UAu2 in P6/mmm, (10-10) surface, 8.3 Å film by rVV10 (remark: not the ground state; doubtful: it includes the strain energy of another functional's geometry) => E_surf 1.6 J/m²
monoclinic Pt1 S2 Se2 Ti1 in Pm, neutral Pt antisite on the Se site (next to 1 Pt and 2 Ti), 24-atom supercell by DD-RSH-CAM => calculated maximum gap around the Fermi energy 1.045 eV, calculated E_gap (HOMO-LUMO) 1.045 eV
SrPtCuZn in R3m, Hg substituting for Zn, 1 in 8 by r2SCAN+D3(BJ)-ATM (remark: doubtful) => near-Fermi-level density of states (DOS, window half-width ≈ 0.4 eV) 0.344 states/eV per atom
rhombohedral Ag2 Al7 Ca3 in R-3m by DFT-r2SCAN => a-axis lattice constant 5.606 Å, lattice constant c 26.68 Å, ρ 3.600 g/cm3, mean nearest-neighbour distance 2.836 Å, average distance from Ca to its 16 nearest neighbors 3.374 Å; vs experimental value: a = 5.614, c = 26.788 Å (diffraction)
rhombohedral Cl6 Cu2 La1 Tl1 in R-3 by DFT-PBEsol => ρ 3.819 g/cm3, mean nearest-neighbour distance 2.359 Å, a-axis lattice constant 6.818 Å, lattice constant c 22.13 Å, average distance from Cu to its 6 nearest neighbors 3.075 Å
monoclinic Au1 Pd2 Pt1 in C2/m, Ag on the Au site, 1 of 9 replaced by DFT-r2SCAN => a-axis lattice constant 4.840 Å, b-axis lattice constant 2.794 Å, lattice constant c 9.363 Å, average distance from the dopant site to its 12 nearest neighbors 2.815 Å, ΔV/V (per-atom volumes) -0.101 %
orthorhombic Al1 As2 B4 P2 Sb1 in Imm2 by DFT (LDA) => average volume per atom 15 A^3/atom
cubic Ca2Ta2O7 (calcium pyrotantalate) in Fd-3m, Fe on the Ca site, 1 of 8 replaced by DFT-HSE06 => calculated E_gap (HOMO-LUMO) 2.578 eV, total spin magnetic moment of the cell 4 Bohr magnetons, highest spin magnetic moment among all atomic sites 3.647 Bohr magnetons
tetragonal Al1 Au1 Ti1 in I4mm, (100) surface, film thickness 8.8 Å by DFT-PBEsol => electron work function 3.9 eV
orthorhombic Ni8 Si2 Zn1 in Immm, (001) surface, film thickness 10.6 Å by DFT-HSE06 (remark: doubtful: it includes the strain energy of another functional's geometry) => E_surf 2.4 J/m²
monoclinic F6 Li1 V1 in C2/m, (100) surface, film thickness 11.3 Å by CHGNet 0.3.0+D3(BJ) (machine-learned potential) => E_surf 0.1 J/m²
triclinic Pt4 S10 Sn1 in P-1, Rh on the Pt site (site 2 of 2), 1 of 8 replaced by PET-OMat-S (machine-learned potential) (remark: doubtful: it includes the strain energy of another functional's geometry) => substitutional energy 0.1 eV
hexagonal Cu1 In3 La3 Pt2 in P-62m, (10-10) surface, film thickness 20.0 Å by HISS (remark: doubtful: it includes the strain energy of another functional's geometry) => E_surf 1.2 J/m²
cubic Ge2 Ir1 in Fm-3m, (110) surface, film thickness 16.7 Å by DFT-PBEsol => electron work function 4.7 eV
monoclinic Hf1 S4 Ti1 in C2/m, ultrathin sheet, 1 monolayer by HSE06+D3 => calculated band gap 1.3 eV
tetragonal B1 La2 Pd4 Rh2 in P4/mmm, neutral Rh vacancy defect, 36-atom supercell by DFT-PBEsol => near-Fermi-level density of states (DOS, window half-width ≈ 0.4 eV) 0.183 states/eV per atom
rhombohedral Fe1 La2 Li1 O6 in R-3, Pd on the Fe site, 1 of 4 replaced by DFT-HSE06 (remark: not the ground state) => calculated maximum gap around the Fermi energy 1.810 eV, calculated E_gap (HOMO-LUMO) 0.689 eV, total spin magnetic moment of the cell 10 Bohr magnetons, highest spin magnetic moment among all atomic sites 2.713 Bohr magnetons
tetragonal Cd2 Po1 S1 in I-42d by HISS+SOC => hole conductivity effective mass (directional harmonic mean) 0.131 mₑ
Pd2AuBi4 in R-3m by DFT-HSE06 => near-Fermi-level density of states (DOS, window half-width ≈ 0.4 eV) 0.335 states/eV per atom
monoclinic In3 La2 Zn2 in P21/m, Au on the Zn site, 1 of 8 replaced by DFT-HSE06 (remark: doubtful: the average over energy may be far from the value at the Fermi level itself, and can even change the other way) => near-Fermi-level density of states (DOS, window half-width ≈ 0.4 eV) 0.373 states/eV per atom
tetragonal Hf5 N4 in I4/m by r2SCAN+D3(BJ) => calculated band gap 0.0 eV
tetragonal Al3 Y4 Zn1 in P4/mmm by MACE-MPA-0 (machine-learned potential) => G_VRH 36.12 GPa, modulus of elasticity (Hill average) 90.86 GPa, elastic stiffness constant C11 92.02 GPa, elastic stiffness constant C12 45.45 GPa, elastic stiffness constant C13 51.00 GPa, elastic stiffness constant C33 83.32 GPa
tetragonal Cu4 La3 O2 P4 in I4/mmm by DFT-r2SCAN => near-Fermi-level density of states (DOS, window half-width ≈ 0.4 eV) 0.268 states/eV per atom
monoclinic CaTa2O6 (calcium metatantalate) in C2/m, neutral Ta vacancy defect, 36-atom supercell by DFT-r2SCAN => total spin magnetic moment of the cell 1 Bohr magnetons, highest spin magnetic moment among all atomic sites 0.488 Bohr magnetons